MS2 predicts that hexagonal SrAg3Ga2 [P6/mmm, No. 191] has an E_f of -0.26 eV per atom.
LAK gives trigonal Cd3Hg3S2Te4 [P3m1, No. 156] (remark: doubtful: it includes the strain energy of another functional's geometry) an E_f of -0.32 eV per atom.
LDA gives trigonal Sc2GeTe [P3m1, No. 156] (P3m1 ordering, 38% unlike pairs) (remark: doubtful: it includes the strain energy of another functional's geometry) an E_f of -0.99 eV per atom.
LDA predicts that cubic PdAu4Ag [F-43m, No. 216] has an E_f of 0.23 eV per atom.
MACE-MPA-0 (machine-learned potential) gives Pd3NiSn2Sb6 [R-3] an E_f of -0.29 eV per atom.
mBEEF predicts that tetragonal Ir8Li3HgGe4 [I4/mmm, No. 139] (remark: doubtful: it includes the strain energy of another functional's geometry) has an E_f of -0.12 eV per atom.
LDA predicts that rhombohedral Ag8In3Au [R3m, No. 160] (remark: doubtful: it includes the strain energy of another functional's geometry) has an E_f of 0.09 eV per atom.
r2SCAN gives ScTiN2 [P4/mmm] an E_f of -2.06 eV per atom.
RPA@PBEsol gives tetragonal Ni2FeCo [I-4m2, No. 119] (remark: doubtful: it includes the strain energy of another functional's geometry) an E_f of -0.04 eV per atom.
r2SCAN predicts that Li3Ge [Fm-3m] has an E_f of -0.35 eV per atom.
r2SCAN predicts that CsCuZnSe2 [Cmme] has an E_f of -0.86 eV per atom.
MACE-MPA-0 (machine-learned potential) predicts that C15 ZrMo2 [Fd-3m] has an E_f of -0.14 eV per atom. Experimentally, it has a formation enthalpy of -17.4 kJ/mol (powder, high-temperature direct synthesis calorimetry).